Formula, Space group, System, Method, Remark, Result, experimental value
CsIrO3, P6_3/mmc, -, "r2SCAN, with faces that a learned potential relaxed and DFT didn't", -, "formation energy of a 5 nm particle, from slabs that a learned potential relaxed and DFT didn't -1.122 eV per atom", -
Ge2Pt5Rh, I422, -, DFT (r2SCAN), -, calculated band gap 0.0 eV, -
Li2Mo3S4, P1, -, r2SCANh, -, calculated least direct gap 2.29 eV; calculated band gap with spin-orbit coupling 2.18 eV; density 4.84 g/cm³; energy above competing phases -22 meV/atom, -
Al6GaSb7, I-4m2, -, HSE06 with spin-orbit coupling, -, excess of the least direct gap over the band gap by HSE06 with spin-orbit coupling 0.00 eV; narrowing of HSE06's band gap by spin-orbit coupling 0.23 eV, -
BTa2, P-3m1, (01-12) face, DFT (r2SCAN), -, work function 4.0 eV, -
GeHf2Sb, Cmcm, -, DFT (r2SCAN), -, volume 21 Å³ per atom, -
Ru2Si2Sm, P4/nmm, -, DFT (r2SCAN), -, formation energy -0.8 eV per atom, -
In6S7, P2_1/m, -, DFT (r2SCAN), -, bulk modulus 44 GPa, -
N5Ti5Zr, Cm, -, "a learned potential, on a structure that the potential relaxed and DFT didn't", -, "volume by a learned potential, on a structure that it relaxed and DFT didn't 10.72 Å³ per atom; formation energy by a learned potential, on a structure that it relaxed and DFT didn't -1.691 eV per atom; energy above rivals by a learned potential, on a structure that it relaxed and DFT didn't 33 meV per atom", -
CaSO4, P6222, -, r2SCAN+rVV10, -, calculated band gap 6.4 eV, -
MnPd4, I4/m, (310) surface, DFT (r2SCAN), -, surface energy 1.7 J/m², -
Si5S2, P-4m2, -, hybrid DFT (HSE06), -, calculated least direct gap 0.90 eV, -
NiAs-type BaO, P6_3/mmc, -, r2SCAN+rVV10, -, mean surface energy of the equilibrium shape 0.84 J/m²; share of the equilibrium shape on its main form of face 34 %; flatness of the equilibrium shape 1; elongation of the equilibrium shape 1.03; sphericity of the equilibrium shape 0.96; formation energy of a 5 nm particle -2.690 eV per atom, -
Na2O7Sn3, P-1, -, DFT (r2SCAN), -, shear modulus 33 GPa; Young's modulus 86 GPa, -
B4HfTa, R-3m, -, DFT (r2SCAN), -, shear modulus 249 GPa; Young's modulus 574 GPa, -
Ca2O12Pd5, P-1, interstitial He (He_i), DFT (r2SCAN), in a cell of 19 atoms, binding energy of one added He atom -0.32 eV; volume that one added He atom takes up 3.3 Å³, -
Al3SbTe3, Cm, -, "the study of doping limits (r2SCAN+rVV10, against HSE06's band edges)", -, p-type doping limit above the valence-band top 0.67 eV; n-type doping limit below the conduction-band bottom 0.14 eV; lower doping limit 0.14 eV, -
MgSn2F10·2H2O, P-1, -, r2SCAN+rVV10, -, net magnetic moment 0.0 μB per atom, -
MnP-type RhSb, -, -, DFT (r2SCAN), -, bulk modulus 147 GPa, -
Pt3Sn, P-6m2, -, DFT (r2SCAN), -, formation energy -0.3 eV per atom, "Pt3Sn (Pm-3m): formation enthalpy -200.8 kJ/mol (298 K, direct calorimetry)"
O4PbU, Cmmm, -, DFT (r2SCAN), -, net magnetic moment 0.0 μB per atom, -
Se3SnTa12, P4mm, -, r2SCAN+rVV10, -, net magnetic moment 0.0 μB per atom, -
O16Ti3V5, Cm, -, r2SCAN+U, -, volume 11 Å³ per atom, -
Cs2CuMnSe2S2, Fdd2, -, DFT (r2SCAN), -, formation energy -0.9 eV per atom, -